DFT results

1. BiScB2O6 (space group R-3): DFT-r2SCAN calculated E_gap 4.19 eV
2. MgCaSi (space group P4/nmm): DFT-r2SCAN calculated E_gap 0.23 eV [experiment: MgCaSi (Pnma): band gap = 0.26 eV (photoemission)]
3. In5AgS8 (space group F-43m): HSE06 with spin-orbit coupling calculated E_gap 0.94 eV [experiment: In5AgS8 (alloy, Fd-3m): band gap = 1.79 eV (300 K, optical absorption edge)]
4. Zr4MgO9 (space group C2/m): DFT-HSE06 calculated E_gap 5.31 eV
5. Hf2BiNaO6 (space group Pmn21): DFT-HSE06 calculated E_gap 4.42 eV
6. MgB2O4 (space group Pbcn): DFT-r2SCAN calculated E_gap 5.88 eV
7. SrICl (space group Pnma): DFT-HSE06 calculated E_gap 5.47 eV
8. LiCrC2O6 (space group R-3): DFT-HSE06 calculated E_gap 4.83 eV
9. Ca7Ge3N2 (space group I4/mmm): DFT-HSE06 calculated E_gap 0.00 eV
10. Co4MgScB4 (space group P4/mmm): DFT-r2SCAN calculated E_gap 0.00 eV
11. Ge5Te6 (space group R-3m): r2SCAN+rVV10 calculated E_gap 0.00 eV
12. FeGe (space group P4/mmm): DFT-r2SCAN calculated E_gap 0.00 eV [experiment: FeGe (hexagonal kagome (CoSn type), P6/mmm): band gap = 0 eV (metallic, no gap)]